PET-MAD-S 1.6 (machine-learned potential) gives Au$_{8}$Ge (I4/mmm, no. 139) a volume per atom of 17.7 A^3/atom.

GW (G₀W₀@HSE06) predicts that ordered GeSe$_{0.25}$Te$_{0.75}$ (Pm, no. 6) has a computed minimum direct band gap of 0.481 eV.

DFT-PBEsol gives YBi (Pm-3m) a volume per atom of 28.1 A^3/atom.

r²SCAN+rVV10 predicts that TiSn$_{3}$S$_{4}$Se$_{4}$ (Pm, no. 6) (+1.5% uniaxial deformation along [010]) has a volume per atom of 24.3 A^3/atom.

DFT-HSE06 gives BaVAs$_{2}$O$_{8}$ (C2/m, no. 12) (+1% equibiaxial strain in (001), other strain components zero) a computed energy gap of 2.79 eV.

DFT (LDA) gives Sn$_{3}$CdS$_{4}$ (Pm$\bar{3}$m, no. 221) a Poisson's ratio ν$_{H}$ in the Hill approximation of 0.295, a longitudinal acoustic velocity (polycrystalline average) of 4.470 km s⁻¹, a polycrystalline transverse sound velocity of 2.411 km s⁻¹ and a Debye temperature (elastic) of 285.3 K.

DFT-r2SCAN predicts that UBC (Cmcm, no. 63) (under biaxial strain of +1.6% in the (001) plane) has a first-shell B bond distance (max.) of 1.587 Å and an ε$_{zz}$ (z normal to the (001) plane) of -1.300 %.

DFT-r2SCAN gives Ti$_{7}$AlN$_{2}$ (Fm$\bar{3}$m, no. 225) a N(E) within ~0.2 eV of E$_{F}$ of 0.997 states/eV per atom, a Voigt–Reuss–Hill shear modulus of 76.79 GPa, a Hill Young's modulus E$_{H}$ of 200.5 GPa, an elastic constant C$_{11}$ of 265.6 GPa, an elastic constant C$_{12}$ of 124.8 GPa and an elastic constant C$_{44}$ of 81.36 GPa.

rVV10 predicts that CdSnS$_{2}$ (Amm2, no. 38) has a computed energy gap of 0.00 eV.

AM05 predicts that BiMnO3 (C2/c) (no spin) has a N(E) within ~0.4 eV of E$_{F}$ of 1.033 states/eV per atom.

PET-MAD-S 1.6 (machine-learned potential) predicts that La$_{4}$Cu$_{4}$O$_{4}$SSe$_{3}$ (P4mm, no. 99) has a volume per atom of 17.7 A^3/atom.

DFT (LDA) predicts that NaAuSe (Cmcm, no. 63) (remark: doubtful: it relaxed to a cell whose proportions differ from the given one's by over 8%) has a heat of formation of -0.54 eV per atom.

DFT-HSE06 gives MgIn$_{7}$La$_{4}$Pt$_{2}$Li$_{2}$ (P1, no. 1) a computed energy gap of 0.00 eV.

DFT-PBEsol gives TaNi$_{4}$ (R$\bar{3}$m, no. 166) a bulk modulus of 202 GPa.

Experiment gives unstrained Bi2O3 (β, tetragonal, P-421c) a band gap of 2.58 eV. DFT-HSE06 gives ε-Bi$_{2}$O$_{3}$ (-1% uniaxial deformation along [100]) a computed minimum direct band gap of 3.305 eV and a median photon energy of the optical transitions of 7.058 eV.

MS-PBEl predicts that Li2HPSe4 (P1) has a m$_{e}$* of 1.27 mₑ.

DFT-HSE06 gives Hf$_{2}$O$_{3}$ (C2/m, no. 12) (uniaxial ε_[010] = +1.5%, ε$_{⊥}$ = 0) a computed energy gap of 0.00 eV.

When C9Fe3O9Te2 (P-1) is measured, the volume is 17.23 Å³/atom (diffraction). r²SCAN+rVV10+SOC predicts that C$_{9}$Fe$_{3}$O$_{9}$Te$_{2}$ (P$\bar{1}$, no. 2) has a volume per atom of 16.3 A^3/atom.

When MnCoGe (hexagonal Ni2In-type, P63/mmc) is measured, the ordered moment is 2.4 μB (for Mn, NMR). DFT-PBEsol gives MnCoGe (P63/mmc) (-1.5% uniaxial strain along [11-20]) a N(E) within ~0.2 eV of E$_{F}$ of 0.802 states/eV per atom, a spin polarization around the Fermi energy of -12.29 %, a largest single-site spin moment (m$_{max}$) of 2.464 μB, a ΔE vs. the undeformed cell of 2.122 meV/atom and a uniaxial stress σ (positive in tension) of -3.829 GPa.

HSE06+D3(BJ) gives C$_{17}$H$_{10}$FN$_{3}$O$_{2}$ (P$\bar{1}$, no. 2) (under 3 GPa pressure) (remark: doubtful: the cell isn't fully relaxed; without LO-TO splitting) a highest optical phonon frequency at Γ of 3328 cm⁻¹.

DFT-HSE06 gives NbIrAgAl (P4$_{2}$/mmc, no. 131) a N(E) within ~0.2 eV of E$_{F}$ of 0.261 states/eV per atom.

DFT-HSE06 gives BaSrLi2S2F2 (P4mm) a heat of formation of -2.64 eV per atom.

AM05 predicts that CoNi$_{4}$Ru$_{2}$Al$_{4}$ (P3m1, no. 156) (remark: doubtful: it includes the strain energy of another functional's geometry) has a heat of formation of -0.28 eV per atom.

PBEsol+D3(BJ) gives In$_{5}$GaP$_{4}$Sb$_{2}$ (Pmm2, no. 25) (remark: doubtful: it includes the strain energy of another functional's geometry) a heat of formation of -0.07 eV per atom.